Simulation summary

CdZnSeTe (P3m1) by PBE+D3(BJ) -> theoretical energy gap 0.60 eV
willemite-II silicon nitride by r²SCAN+D4 -> theoretical widest DOS gap near the Fermi level EF 4.614 eV, theoretical energy gap between occupied and unoccupied states 4.614 eV; vs experiment: Si3N4 (Fd-3m): band gap 5.05 eV
zabuyelite (Li2CO3) (C2/c), (001) surface, 8.7 Å film by RPBE -> E_vac − E_VBM 5.86 eV
LaCuGe(112̄0) surface (P6₃/mmc), 4.3 Å film by DFT (PBEsol) -> mean nearest-neighbour distance 2.564 Å, slab thickness between the outermost nuclei 2.117 Å, minimum distance between any two atoms 2.383 Å
lutetium tantalate (LuTaO₄) (Pc), (010)-oriented surface, 15.1 Å film by DFT (LDA) -> electron affinity 3.96 eV
YRh₅ (P6/mmm) by DFT (PBE) -> formation enthalpy -0.30 eV atom⁻¹
GeSiO₄(010) surface (P2₁/c), 6.6 Å film by revPBE+D3 -> theoretical minimum direct band gap 2.813 eV
zinc-blende aluminum antimonide by RPBE -> cell volume per atom 31.0 Å³/atom; vs experiment: volume 28.86 Å³/atom (diffraction)
CrB-type niobium monoboride(001) surface, 4.8 Å film by MACE-MPA-0 (machine-learned potential) -> γ_surf 3.06 J/m2
GaAlAsP (Pm) by GW (G0W0@PBE) -> theoretical energy gap 1.78 eV
Pd₂GeSi(100) surface (Pmn2₁), 3.5 Å film by DFT (PBEsol) -> mean nearest-neighbour distance 2.330 Å, slab thickness between the outermost nuclei 2.382 Å, minimum distance between any two atoms 2.273 Å
Mg₃ScAg₄ (Im3̄m) by DFT (PBEsol) (remark: doubtful: it includes the strain energy of another functional's geometry) -> formation enthalpy -0.21 eV atom⁻¹